DFT results

## ZrPt3SSe7 (space group Cm)
rev-vdW-DF2 results
energy of formation: -0.60 eV/atom

## AlNi2Mg (space group Fm-3m)
MACE-MPA-0 (machine-learned potential) results
volume: 13.0 Å³/atom

## Al2In2B3N7 (space group Imm2)
vdW-DF-C09 results
hole mass (harmonic mean over directions): 0.720 m_e

## Pd3Al (space group Fm-3m)
DFT-HSE06 results
remark: doubtful: it includes the strain energy of another functional's geometry
energy relative to the Pm-3m structure: 0.58 meV/atom

## MnPd8 (space group I4/mmm), -1% biaxial strain in the (110) plane
DFT-PBEsol results
volume: 14.3 Å³/atom

## Rh4TiHf3Si4 (space group P-1)
PET-OMAD-S (machine-learned potential) results
bulk modulus: 180 GPa

## Ga2InB2As5 (space group R3m)
DFT-PBEsol results
energy of formation: 0.09 eV/atom

## Ti3Cu2In3 (space group P-62m)
DFT-HSE06 results
remark: doubtful
volume: 17.3 Å³/atom

## Rb2Ga2As2O (space group C2/m)
revM11 results
calculated band gap: 6.01 eV

## ZnRu2CrN (space group P4/mmm)
DFT-PBEsol results
remark: doubtful
bulk modulus: 244 GPa

## tellurium(IV) oxide (space group Ima2), +4.5% shear, axes [001] and [100]
CHGNet 0.3.0 (machine-learned potential) results
energy relative to the unstrained cell: -0.401 meV/atom
shear stress: -0.082 GPa

## C10H6N2O4 (space group P-1), 3 GPa
r2SCAN+D3(BJ) results
volume: 8.6 Å³/atom
expt.: C10H6N2O4 (P-1) at ambient pressure: volume 10.78 Å³/atom (diffraction)